{"formula": "MnPd3", "sg": "P6_3/mmc", "xc": "r²SCAN+rVV10", "net spin moment [μB per atom]": 1.26}
{"formula": "RhInCu2", "sg": "Pmm2", "case": "on the lattice of RhAgCu2", "xc": "WC", "electronic density of states near the Fermi level (within about 0.2 eV) [states/eV per atom]": 0.499}
{"formula": "SrAu3Ni2", "sg": "P6/mmm", "xc": "SevenNet-0 (machine-learned potential)", "volume per atom [A^3/atom]": 18.8}
{"formula": "NpPd3", "sg": "Pm-3m", "xc": "MACE-MPA-0 (machine-learned potential)", "volume per atom [A^3/atom]": 17.7, "experiment": "volume 17.17 Å³/atom (diffraction)"}
{"formula": "ordered Sn0.5Ge0.5Se", "sg": "Pmmm", "xc": "PET-OMAD-S (machine-learned potential)", "ΔE relative to the C2/m configuration [meV per atom]": 17.66}
{"formula": "Ru3CoNiAl5", "sg": "P4mm", "xc": "AM05", "electronic density of states near the Fermi level (within about 0.2 eV) [states/eV per atom]": 0.573}
{"formula": "Co3PdMn2", "sg": "Amm2", "xc": "PET-OMat-S (machine-learned potential)", "bulk modulus K [GPa]": 201}
{"formula": "Sn4C2TeSe", "sg": "P-6m2", "xc": "PBEsol", "formation enthalpy [eV atom⁻¹]": 0.56}
{"formula": "zirconium disilicide (ZrSi2)", "sg": "P6_422", "case": "on the lattice of TaSi2", "xc": "PBEsol", "electronic density of states near the Fermi level (within about 0.2 eV) [states/eV per atom]": 0.432, "Voigt–Reuss–Hill shear modulus [GPa]": 124.6, "Young's modulus (Voigt–Reuss–Hill average) [GPa]": 316.4, "elastic constant C11 [GPa]": 407.5, "elastic constant C12 [GPa]": 136.4, "elastic constant C13 [GPa]": 102.8, "experiment": "unstrained ZrSi2 (Cmcm): Young's modulus 234.8 GPa (ceramic, 293 K, hot pressed, grain size 20-30 um)"}
{"formula": "MoCo3B2", "sg": "P6/mmm", "case": "on the lattice of NbCo3B2", "xc": "HSE06", "calculated band-gap energy [eV]": 0.00}
{"formula": "perovskite thallium manganese fluoride", "xc": "TASK", "max. atomic spin moment ms [Bohr magnetons]": 4.674, "experiment": "ordered moment 4.9 μB (cubic perovskite, for Mn, 4.2 K, neutron diffraction)"}
{"formula": "YRu2GeP", "sg": "I4mm", "xc": "HSE06", "lowest optical-branch frequency at the BZ center (negative for an imaginary mode) [cm⁻¹]": 136.0}
{"formula": "In5AlGa2PAs7", "sg": "Pm", "case": "-4.5% biaxial strain in the (100) plane", "xc": "HSE06", "calculated Eg (direct) [eV]": 0.835, "strain energy Es [meV per atom]": 44.70, "average in-plane stress (σxx + σyy)/2 (tensile > 0) [GPa]": -6.335}
{"formula": "FePd8Cu2", "sg": "C2/m", "case": "+2% biaxial strain in the (001) plane, other dimensions held", "xc": "PBEsol", "net spin moment [μB per atom]": 0.47}
{"formula": "Pt4Ni3PdAu4Al4", "sg": "I4mm", "xc": "r2SCAN", "volume per atom [A^3/atom]": 14.4}
{"formula": "Sr3Zn4Si2", "sg": "C2/m", "xc": "PET-OMat-S (machine-learned potential)", "volume per atom [A^3/atom]": 24.8}
{"formula": "Rb2MoOCl5", "sg": "I4mm", "xc": "HSE06", "formation enthalpy [eV atom⁻¹]": -1.69}
{"formula": "Rb2KNF6", "sg": "Fm-3m", "xc": "r2SCAN", "direction-averaged hole mass mh (harmonic mean) [m₀]": 2.090}
{"formula": "Sc5RhZn4", "sg": "P4/mmm", "xc": "PBEsol", "electronic density of states near the Fermi level (within about 0.2 eV) [states/eV per atom]": 0.857}
{"formula": "Tl2Rb2TeSe", "sg": "C2/c", "case": "on the lattice of Cs2Rb2TeSe", "xc": "HSE06", "calculated Eg (direct) [eV]": 1.657}
{"formula": "VRe", "sg": "Imma", "xc": "PBEsol+DMFT", "largest long-lived d-shell local moment in the paramagnetic state [Bohr magnetons]": 0.088, "largest instantaneous d-shell magnetic moment [Bohr magnetons]": 1.777, "quasiparticle mass enhancement": 1.122}
{"formula": "Pd6AlSn", "sg": "Amm2", "xc": "r2SCAN", "calculated density [g/cm3]": 10.65, "average nearest-neighbor distance [Å]": 2.734, "unit-cell parameter a [Å]": 7.866, "b [Å]": 5.575, "lattice parameter c [Å]": 16.73, "average of the 12 shortest interatomic distances from the Sn site [Å]": 2.811}
{"formula": "IrAgNi2Al4", "sg": "R-3m", "xc": "r2SCAN", "formation enthalpy [eV atom⁻¹]": -0.55}
{"formula": "Ni3AuSn2Sb", "sg": "Cm", "case": "+3% biaxial strain in the (001) plane", "xc": "r2SCAN", "electronic density of states near the Fermi level (within about 0.2 eV) [states/eV per atom]": 0.460, "strain energy Es [meV per atom]": 15.52, "average in-plane stress (σxx + σyy)/2 (tensile > 0) [GPa]": 4.608}